DFT results

Crystal  Symmetry  System  Theory  Remark  Result  experiment
AuIn4Ni  P4/mmm  -  WC  -  mean density of states in a window of roughly ±0.2 eV centred on EF 0.379 states/eV per atom  -
AgAl7  P-1  -  DFT-r2SCAN  -  mean density of states in a window of roughly ±0.2 eV centred on EF 0.329 states/eV per atom  -
Au2Al  I4/mcm  on the lattice of Au2In  MS-PBEl  doubtful  mean density of states in a window of roughly ±0.2 eV centred on EF 0.321 states/eV per atom  -
Zr4NiGa  I422  -  vdW-DF3-opt2  -  mean density of states in a window of roughly ±0.2 eV centred on EF 1.127 states/eV per atom  -
LaMnSi  P4/nmm  -  r2SCAN+D3(BJ)+SOC  -  mean density of states in a window of roughly ±0.2 eV centred on EF 0.561 states/eV per atom; maximum local spin moment 2.474 μB; largest orbital moment magnitude on any atom 0.004 μB  ordered moment = 3.27 μB (powder, for Mn, 1.4 K, neutron diffraction)
AlMgPd2  Fm-3m  -  DFT (LDA)  -  mean density of states in a window of roughly ±0.2 eV centred on EF 0.371 states/eV per atom; mean magnitude of the group velocity on the Fermi surface 9.298 10⁵ m/s  -
C2Hf2NbTi  Pm  -  DFT-HSE06  -  mean density of states in a window of roughly ±0.2 eV centred on EF 0.447 states/eV per atom  -
N3Nb5Ti  Cm  -  DFT (LDA)  -  mean density of states in a window of roughly ±0.2 eV centred on EF 0.353 states/eV per atom  -
Ti4AlGe  I422  -  SCAN+rVV10  -  mean density of states in a window of roughly ±0.2 eV centred on EF 0.726 states/eV per atom  -
Al4SrY  F-43m  -1% biaxial strain in the (110) plane  r2SCAN+SOC  -  mean density of states in a window of roughly ±0.2 eV centred on EF 0.538 states/eV per atom; energy relative to the unstrained structure 1.971 meV atom⁻¹; mean biaxial stress (tension positive) -1.544 GPa  -
Mo5V3  Im-3m  -  DFT (LDA)  -  mean density of states in a window of roughly ±0.2 eV centred on EF 0.526 states/eV per atom; Voigt–Reuss–Hill shear modulus 102.3 GPa; Hill-averaged Young's modulus 271.9 GPa; stiffness matrix element C11 466.5 GPa; stiffness matrix element C12 165.0 GPa; stiffness matrix element C44 78.49 GPa  -
2H-S2Ta  P6_3/mmc  -  rev-vdW-DF2  -  mean density of states in a window of roughly ±0.2 eV centred on EF 0.788 states/eV per atom  -